r2SCAN+rVV10 predicts that Bi2GeO5 in Cmc21 has a volumetric mass density of 8.24 g/cc, an energy relative to competing phases of -2 meV atom⁻¹ and an atomization energy per atom of 4.48 eV atom⁻¹.
r²SCAN predicts that N<sub>i</sub> in O<sub>8</sub>SiZr<sub>3</sub> in I-42m (remark: with the framework broken) has a binding energy of a single interstitial N atom of -4.72 eV.
r²SCAN gives Al<sub>2</sub>Ge<sub>2</sub>Y in P-3m1 a mean formation energy of a set of vacancies of 0.38 eV.
r2SCAN+rVV10 gives AgSr<sub>2</sub>Zn<sub>7</sub> in Amm2 a net spin moment of 0.00 Bohr magnetons per atom.
r2SCAN+rVV10 gives Mg<sub>3</sub>SnY<sub>4</sub> in R-3m a shear elastic modulus of 32 GPa and an elastic modulus (E) of 80 GPa.
r2SCAN+rVV10 gives InOTi<sub>3</sub> in Cmcm a shear elastic modulus of 67 GPa and an elastic modulus (E) of 174 GPa.
RPA, on RPBE's structures gives a (110)-oriented AlFe<sub>8</sub> surface in I4/mmm (sites: 1) a RPA adsorption energy of H of -0.52 eV, a RPA adsorption energy of N of -0.03 eV and a RPA adsorption energy of H relative to that of N of -0.49 eV.
r2SCAN+rVV10 predicts that a (001)-oriented MoO<sub>4</sub>Rb<sub>2</sub> surface in Pnma (remark: perhaps lowered by a distortion) has a surface formation energy of 0.38 J m⁻².
r²SCAN gives Cu<sub>2</sub>In<sub>2</sub>MgS<sub>5</sub> in C222 a net spin moment of 0.00 Bohr magnetons per atom.
r²SCAN gives B<sub>4</sub>W in P6<sub>3</sub>/mmc a surface energy γ of the lowest-energy face in its most stable termination at the boron-rich limit of 2.91 J m⁻² and a WF of the most easily formed facet in its most stable termination at the boron-rich chemical potential limit of 5.25 eV.
r²SCAN predicts that Pr2Ni3Ga in R-3m has a cell volume per atom of 17.3 Å³/atom.
G0W0 with spin-orbit coupling predicts that Mg2GeSe4 in I-42m has a computed energy gap of 3.70 eV. Measurements on Mg2GeSe4 (orthorhombic, Pnma) find a band gap of 2.02 eV (single crystal).
r²SCAN gives CuGeInSe<sub>4</sub> in I-4 a cell volume per atom of 24.9 Å³/atom.
r²SCAN gives CdNTm<sub>3</sub> in Pm-3m (remark: 4f moments left out) a net spin moment of 0.00 Bohr magnetons per atom.
HSE06, as a correction to r2SCAN+rVV10 predicts that the (100) surface of Hg2ZnS3 in Cmc21 has an ionisation energy calculated with HSE06 of 6.26 eV and an E<sub>vac</sub> − E<sub>C</sub> (HSE06) of 4.97 eV.
r²SCAN predicts that neutral v<sub>Mg</sub> in Mg<sub>12</sub>Pt<sub>7</sub>Sr<sub>2</sub> in P-6 (Mg-rich chemical potentials) has an energy of formation of 1.89 eV.
r²SCAN predicts that ScSe<sub>3</sub>Tl<sub>3</sub> in P2<sub>1</sub>/m has an E<sub>f</sub> of -1.03 eV atom⁻¹.
r²SCAN predicts that AuPt<sub>7</sub> in Fm-3m has an E<sub>f</sub> of 0.03 eV atom⁻¹.
DD-RSH-CAM with spin-orbit coupling gives Ag4TeS5 in P-1 a computed energy by which the lowest direct gap exceeds the band gap with the DD-RSH-CAM functional of 0.10 eV.
r²SCAN gives BaIn<sub>2</sub>Pt in Cmcm a net spin moment of 0.00 Bohr magnetons per atom.
a hybrid's calculation of manganese's light (HSE06 ΔSCF on r2SCAN+U's structure, scaled to measurement) predicts that O<sub>4</sub>SZn in F-43m has an emission energy E<sub>em</sub> of Mn²⁺ of 2.581 eV.
r2SCAN+rVV10 gives Y4BBr5 in C2/m a B<sub>0</sub> of 36 GPa.
r²SCAN gives Os<sub>5</sub>Ta<sub>16</sub>W<sub>11</sub> in Im-3m a shear elastic modulus of 128 GPa and an elastic modulus (E) of 333 GPa.
r2SCAN+rVV10 predicts that a (100)-oriented AsHoSe surface in Pnma (remark: 4f levels left out) has an ionisation energy of 5.87 eV.